DFT results

Task: estimate the MACE-MPA-0 (machine-learned potential) result for δ-tungsten mononitride (No. 187) (remark: without LO-TO splitting).
Answer: highest zone-center phonon frequency 578 cm-1

In the lab, unstrained TiO2 (P42/mnm) shows a volume of 10.41 Å³/atom (diffraction).
Q: What does GGA-PBE give for rutile (titania) (uniaxial strain ε = -0.8% along [001])?
A: The volume is 11 Å³/atom.

Task: estimate the GGA-PBEsol result for Li2PdIn (No. 216) (uniaxial strain ε = +2.25% along [111]).
Answer: density of states within about 0.2 eV of the Fermi level 0.371 states/eV per atom, mean Fermi velocity 8.828 10⁵ m/s, energy relative to the unstrained cell 2.162 meV/atom and uniaxial stress, positive in tension 2.195 GPa

Task: estimate the r2SCAN meta-GGA result for Sr2TiRuO6 (I4/m).
Answer: density of states within about 0.2 eV of the Fermi level 0.217 states/eV per atom, spin polarisation near the Fermi level -100 % and largest spin moment on one atom 1.445 μB